{"compound": "LuZr2Pt3Sn2Bi", "space_group": "Imm2", "method": "r2SCAN", "shear modulus [GPa]": 61.9, "Young's modulus [GPa]": 160}
{"compound": "CoLa₂LiO₆", "space_group": "R3̄, No. 148", "method": "r2SCAN", "shear modulus [GPa]": 47, "Young's modulus [GPa]": 127}
{"compound": "GaIn₄As₅", "space_group": "R3m, No. 160", "method": "r²SCAN+rVV10", "shear modulus [GPa]": 31, "Young's modulus [GPa]": 79}
{"compound": "double perovskite OsScCa₂O₆", "method": "r2SCAN", "shear modulus [GPa]": 90, "Young's modulus [GPa]": 230}
{"compound": "NiAs-type PdSb", "method": "r2SCAN", "shear modulus [GPa]": 33, "Young's modulus [GPa]": 91}
{"compound": "Pt₄Er₃", "space_group": "R3̄, No. 148", "method": "r2SCAN", "shear modulus [GPa]": 34, "Young's modulus [GPa]": 95}
{"compound": "MoWZr", "space_group": "Imma, No. 74", "method": "r2SCAN", "shear modulus [GPa]": 76, "Young's modulus [GPa]": 204}
{"compound": "Sc₂Ba₂O₅", "space_group": "Pbcm, No. 57", "method": "r2SCAN", "shear modulus [GPa]": 51, "Young's modulus [GPa]": 132}
{"compound": "TiThLaRbO₆", "space_group": "P4/nmm, No. 129", "method": "r2SCAN", "shear modulus [GPa]": 49, "Young's modulus [GPa]": 127}
{"compound": "Al₂Ni₆Ho₃", "space_group": "Im3̄m, No. 229", "method": "r2SCAN", "shear modulus [GPa]": 59, "Young's modulus [GPa]": 151}
{"compound": "Ge₃₁NbTe₈Se₂₄", "space_group": "R3m, No. 160", "method": "r²SCAN+rVV10", "shear modulus [GPa]": 24, "Young's modulus [GPa]": 59}
{"compound": "BiO(HCO₃)", "space_group": "C2/m, No. 12", "method": "r²SCAN+rVV10", "shear modulus [GPa]": 23, "Young's modulus [GPa]": 62}
{"compound": "Sc3AsSe2", "space_group": "Immm", "method": "r2SCAN", "shear modulus [GPa]": 53, "Young's modulus [GPa]": 132}
{"compound": "Pt₃NiW₂", "space_group": "Pmmm, No. 47", "method": "r2SCAN", "shear modulus [GPa]": 139, "Young's modulus [GPa]": 361}
{"compound": "NbGa₄LiCs₆S₁₂", "space_group": "C2, No. 5", "method": "r2SCAN", "shear modulus [GPa]": 8, "Young's modulus [GPa]": 20}
{"compound": "CuZr₄Sc₃Si₅AsS₅", "space_group": "Cmcm, No. 63", "method": "r2SCAN", "shear modulus [GPa]": 73, "Young's modulus [GPa]": 178}
{"compound": "zavaritskite (BiOF)", "method": "r2SCAN", "shear modulus [GPa]": 33, "Young's modulus [GPa]": 89}
{"compound": "Re₂NiO₈", "space_group": "P3̄m1, No. 164", "method": "r²SCAN+U", "shear modulus [GPa]": 15, "Young's modulus [GPa]": 37}
{"compound": "WAcN₃", "space_group": "R3m, No. 160", "method": "r2SCAN", "shear modulus [GPa]": 77, "Young's modulus [GPa]": 200}
{"compound": "LiPtPb", "space_group": "F-43m", "method": "r²SCAN+rVV10", "shear modulus [GPa]": 10, "Young's modulus [GPa]": 28}
{"compound": "W3Mo", "space_group": "Fm-3m", "method": "r2SCAN", "shear modulus [GPa]": 153, "Young's modulus [GPa]": 395}
{"compound": "Sr4ZrTiGe2O12", "space_group": "P3221", "method": "r2SCAN", "shear modulus [GPa]": 119, "Young's modulus [GPa]": 295}
{"compound": "SnTe", "space_group": "Pnma, No. 62", "method": "r²SCAN+rVV10", "shear modulus [GPa]": 16, "Young's modulus [GPa]": 39, "experimental value": "SnTe (Fm-3m): shear modulus = 20.8 GPa (isotropic average of measured elastic constants), Young's modulus = 51.2 GPa (ultrasonic pulse echo)"}
{"compound": "Na3SrNb4O12", "space_group": "Im-3", "method": "r2SCAN", "shear modulus [GPa]": 103, "Young's modulus [GPa]": 250}